## Br3INa4 (space group I-42m, No. 121)
PBEsol results
volume: 36.9 A^3/atom

## hexagonal C40 Si2Ti
LDA results
volume: 13.6 A^3/atom
experimental value: Si2Ti (Fddd): volume = 14.14 Å³/atom (diffraction)

## Na4AuIBrCl (space group P2/m), +1.6% uniaxial strain along [001]
PBEsol results
volume: 26.8 A^3/atom

## Ba4LuO10Y3 (space group Cm, No. 8), -1% biaxial strain parallel to (010)
PET-OMat-S (machine-learned potential) results
volume: 18.7 A^3/atom

## MgRhRuZr (space group P4mm, No. 99)
PBEsol results
volume: 15.9 A^3/atom

## Al2GaN2P (space group Cm, No. 8), +2.4% biaxial strain parallel to (100)
PET-OMat-S (machine-learned potential) results
volume: 14.2 A^3/atom

## GeSn (space group Pmma, No. 51)
r2SCAN results
volume: 28.9 A^3/atom

## AgCaLaMg (space group F-43m, No. 216)
SOGGA results
volume: 27.1 A^3/atom